formula  symmetry  case  theory  result  expt.
cesium rubidium potassium iodide (CsRbK2I4)  P2/m  -  r²SCAN  hole mass (harmonic mean over directions) 1.210 m_e  -
chalcopyrite AgGaSe2  I-42d  +0.8% uniaxial strain along [110]  PET-OMAD-S+D3(BJ) (machine-learned potential)  volume 23.5 Å³ per atom  unstrained AgGaSe2 (I-42d): volume 24.26 Å³/atom (diffraction)